First-principles data

Q: What does r²SCAN give for orthorhombic CZSiS?
A: The atomic volume is 18 Å³ per atom.
As measured, Cu2ZnSiS4 (Pmn21) has a volume of 18.26 Å³/atom (296 K, diffraction).

Q: What does r²SCAN give for K₄Cu₃F₈ [I4/mmm, No. 139]?
A: The atomic volume is 17 Å³ per atom.

Task: estimate the r2SCAN+rVV10 result for RbSrCl₃ [P4/mmm, No. 123].
Answer: atomic volume 31 Å³ per atom

Q: What does r²SCAN give for BaP₂N₄ [Ima2, No. 46]?
A: The atomic volume is 13 Å³ per atom.

Task: estimate the PBE result for Na₃H₅O₂(SO₄)₂ [P-1, No. 2].
Answer: atomic volume 14 Å³ per atom

Task: estimate the r²SCAN result for wolframite indium orthoniobate.
Answer: atomic volume 12 Å³ per atom
When it is measured, the volume is 11.96 Å³/atom (diffraction).

Q: What does r²SCAN give for Cs2AuBi [Cmcm]?
A: The atomic volume is 45 Å³ per atom.

Task: estimate the r²SCAN result for Pt₆BeB [Fm-3m, No. 225] (no spin).
Answer: atomic volume 17 Å³ per atom

Task: estimate the r2SCAN+D4 result for S₂O₃Cl₃ [P1, No. 1].
Answer: atomic volume 22 Å³ per atom

Task: estimate the r²SCAN result for Hg₃WO₆ [R-3, No. 148].
Answer: atomic volume 31 Å³ per atom

Q: What does r²SCAN give for MgGe₂Se₃ [P-3m1, No. 164]?
A: The atomic volume is 22 Å³ per atom.

Task: estimate the r2SCAN+D4 result for BPH₃F₅ [P-1, No. 2].
Answer: atomic volume 11 Å³ per atom

Task: estimate the r2SCAN+rVV10 result for MnVO₃ [Cc, No. 9].
Answer: atomic volume 10 Å³ per atom

Task: estimate the r2SCAN+rVV10 result for ordered Cs₀.₈K₀.₂Br [R-3m, No. 166].
Answer: atomic volume 37 Å³ per atom

Q: What does r²SCAN give for Pb₃CuO₃Br₂ [C2/m, No. 12]?
A: The atomic volume is 24 Å³ per atom.

Task: estimate the r²SCAN result for 27R-carborundum.
Answer: atomic volume 10 Å³ per atom
In experiments on SiC (R3m), the volume is 10.34 Å³/atom (27-layer polytype, diffraction).

Task: estimate the r2SCAN+rVV10 result for Ca₂YI₆ [P2/m, No. 10].
Answer: atomic volume 39 Å³ per atom

Q: What does PBE give for MoBeB₂ [R-3m, No. 166]?
A: The atomic volume is 8 Å³ per atom.

Q: What does r2SCAN+rVV10 give for RbTlHg₂Br₆ [P2₁/m, No. 11]?
A: The atomic volume is 32 Å³ per atom.

Task: estimate the r2SCANh result for RbLi3TiS4 [P2].
Answer: atomic volume 26 Å³ per atom

Q: What does r²SCAN give for ScCo₅ [P6/mmm, No. 191]?
A: The atomic volume is 13 Å³ per atom.

Q: What does r²SCAN give for La₂MnVO₆ [P2₁/c, No. 14]?
A: The atomic volume is 12 Å³ per atom.

Q: What does r²SCAN give for diniobium trioxide [C2/c, No. 15]?
A: The atomic volume is 12 Å³ per atom.

Task: estimate the PBE result for LaCrOS2 [Pnma].
Answer: atomic volume 18 Å³ per atom
Experimentally, it has a volume of 17.41 Å³/atom (diffraction).

Task: estimate the r²SCAN result for CrV2O5 [Cc].
Answer: atomic volume 10 Å³ per atom

Q: What does r²SCAN give for LiCrTaO6 [P-421m]?
A: The atomic volume is 11 Å³ per atom.

Task: estimate the PBE result for LaOsC2 [Amm2].
Answer: atomic volume 16 Å³ per atom

Task: estimate the PBE result for CeIrSi₂ [Cmcm, No. 63].
Answer: atomic volume 19 Å³ per atom

Q: What does r²SCAN give for NbBeB [P6₃/mmc, No. 194]?
A: The atomic volume is 10 Å³ per atom.

Task: estimate the r²SCAN result for La2ScAlO6 [R32].
Answer: atomic volume 12 Å³ per atom

Q: What does r2SCAN+U give for KFeAs₂O₇ [P2₁, No. 4]?
A: The atomic volume is 14 Å³ per atom.

Task: estimate the PBE result for Li₂FeN [P6/mmm, No. 191].
Answer: atomic volume 11 Å³ per atom